Calculated properties

At the r²SCAN+rVV10+SOC level, tetragonal CaPb₄S₅ (I4/m) shows a cell volume per atom of 25.5 Å^3/atom. At the GGA-PBEsol level, cubic Mg₄ZnCd₃Al₄ (P4̄3m) shows a lowest Γ-point phonon frequency excluding acoustic modes (imaginary reported as negative) of 74.36 1/cm. According to SevenNet-l3i5 (machine-learned potential), tetragonal ScNiRhSi₂ (I4̄m2) has a cell volume per atom of 14.8 Å^3/atom. At the r²SCAN level, B2Al4P3As3 (P3m1) (remark: doubtful) shows a total (electronic + ionic) dielectric constant of 10.4. At the GGA-PBEsol level, TiSi4C5 (I-4) shows a lowest Γ-point phonon frequency excluding acoustic modes (imaginary reported as negative) of 284.4 1/cm, a ⟨ε∞⟩ of 9.869, a directionally averaged lattice thermal conductivity κL at room temperature of 110.3 W m-1 K-1, a κL (⊥ c, 300 K) of 108.7 W m-1 K-1, a c-axis lattice thermal conductivity at room temperature of 113.5 W m-1 K-1 and a Tr(κL)/3 at room temperature with zero isotopic mass variance of 119.3 W m-1 K-1. According to WC, beta-GaN (uniaxial [111] strain of -3%) has a cell volume per atom of 11.6 Å^3/atom. Experiment gives unstrained GaN (P63mc) a volume of 11.52 Å³/atom (diffraction). At the evGW0@PBEsol level, rhombohedral Al₄TeSeS₂ (R3m) (at a pressure of 2 GPa) shows a computed direct band gap of 2.197 eV. At the GGA-PBEsol level, rhombohedral Ba₂BN₂Br (R3̄m) (remark: without LO-TO splitting) shows a highest optical phonon frequency at Γ of 1715 1/cm. According to PBEsol+U, rhombohedral Ga₃VO₇ (R3m) ((112̄0) biaxial strain, ε∥ = +2%, ε⊥ = 0) has a computed direct band gap of 3.374 eV. At the SOGGA level, orthorhombic LaPtSi₃ (Fmm2) shows a computed E_gap of 0.00 eV. At the PET-MAD-S 1.6 (machine-learned potential) level, Ag2PbSnCl6 (R3) shows a B0 of 21 GPa. At the r²SCAN level, CdZn3W4O16 (P2) (+1% biaxial strain in the (100) plane) shows a lattice strain perpendicular to the (100) planes of -0.828 %. At the r²SCAN level, monoclinic Cs₂CaCd₂S₄ (C2/m) shows an a-axis length of 16.05 Å, a b-axis length of 4.238 Å, a c-axis length of 8.143 Å, a mass density of 4.150 g/cm³, a nearest-neighbor distance averaged over all atoms of 2.787 Å and a lattice angle β of the conventional cell of 107.8 deg. At the HSE level, tetragonal PdNi₄ (I4/m) (remark: doubtful: it relaxed to a cell whose proportions differ from the given one's by over 8%) shows a computed E_gap of 0.00 eV. At the GGA-PBEsol level, GaAl3N4 (P3m1) (-1.2% uniaxial strain along [0001]) shows a lowest Γ-point phonon frequency excluding acoustic modes (imaginary reported as negative) of 131.5 1/cm, a directionally averaged lattice thermal conductivity κL at room temperature of 145.9 W m-1 K-1, a κL (⊥ c, 300 K) of 178.7 W m-1 K-1, a c-axis lattice thermal conductivity at room temperature of 80.39 W m-1 K-1 and a Tr(κL)/3 at room temperature with zero isotopic mass variance of 151.5 W m-1 K-1. At the r²SCAN+D4 level, zinc-blende AlAs (F-43m) (-2% biaxial strain in the (111) plane) shows a total (electronic + ionic) dielectric constant of 9.9. In experiments on unstrained AlAs (F-43m), the static permittivity is 10.06 (300 K, derived from the measured refractive index). At the PET-MAD-S 1.6 (machine-learned potential) level, Sr3CaPt6Zn2 (R3m) shows a formation enthalpy of -0.91 eV/atom. According to AK13, Li2TlAsI6 (R-3) has a ⟨ε∞⟩ of 4.590 and a direction-averaged n(0) of 2.142. According to rVV10, monoclinic SnBr₂ (C2/m) (remark: without LO-TO splitting) has a highest optical phonon frequency at Γ of 153 1/cm. At the rVV10 level, monoclinic SiP (C2/m) (uniaxial [010] strain of +1.5%) shows a lowest Γ-point phonon frequency excluding acoustic modes (imaginary reported as negative) of 95.34 1/cm. At the HSE level, Na2V2Br5Cl (Amm2) (remark: not the ground state; without LO-TO splitting) shows a highest optical phonon frequency at Γ of 290 1/cm. At the GGA-PBEsol level, tetragonal PtPd₂Au (P4/mmm) shows a lowest Γ-point phonon frequency excluding acoustic modes (imaginary reported as negative) of 112.2 1/cm, a 300 K lattice-scattering resistivity in the basal plane of 6.200 micro-ohm cm, an e-ph resistivity at room temperature (I ∥ c) of 6.672 micro-ohm cm, an electron-phonon coupling constant λ of 0.269 and an electron mean free path (EMFP) at room temperature of 13.50 nm. According to rVV10, rhombohedral Sn₂HfSiO₆ (R3) ((0001) biaxial strain, ε∥ = -3%, ε⊥ = 0) has a lowest Γ-point phonon frequency excluding acoustic modes (imaginary reported as negative) of 112.7 1/cm. According to HISS+SOC, monoclinic InGa₃Al₂Sb₆ (Cm) has a computed E_gap of 0.95 eV. At the PET-OMat-S (machine-learned potential) level, orthorhombic Ta₂FeCoPt₄ (Cmmm) shows a formation enthalpy of -0.55 eV/atom. According to PET-MAD-S 1.6 (machine-learned potential), tetragonal HfNi₂Si₂ (I4/mmm) (at a pressure of 20 GPa) has a lowest Γ-point phonon frequency excluding acoustic modes (imaginary reported as negative) of 175.9 1/cm. According to HSE06+D3(BJ), monoclinic HfTe₂Se (P2₁/m) has a cell volume per atom of 24.7 Å^3/atom. At the LDA level, cubic Mg₆TiO₈ (Fm3̄m) shows a directional harmonic mean hole mass ⟨1/mh*⟩⁻¹ of 1.906 m_0, a GH of 110.5 GPa, a Hill Young's modulus EH of 267.0 GPa, a C11 of 273.7 GPa and a C12 of 92.17 GPa. At the GGA-PBEsol level, tetragonal Co₂Ni₂GeSi (P4mm) (with the lattice vectors of Pd₂Ni₂GeSi) shows an average DOS within approximately ±0.2 eV of the Fermi level of 1.355 states/eV per atom, a spin polarisation in the vicinity of the Fermi level of -70.37 % and a maximum local spin moment of 0.859 μB. At the GW (G0W0@HSE06) level, In5P3AsSb (Cm) (+1.5% biaxial strain in the (001) plane) shows a computed E_gap of 0.69 eV. According to LDA (VWN), tetragonal Ti₅WIn₂ (I4/mmm) has an average DOS within approximately ±0.2 eV of the Fermi level of 1.186 states/eV per atom. At the r²SCAN level, MgZn3S3Te (Amm2) shows a directional harmonic mean hole mass ⟨1/mh*⟩⁻¹ of 0.324 m_0 and a highest Γ-point phonon frequency of the simulation cell of 325.2 1/cm.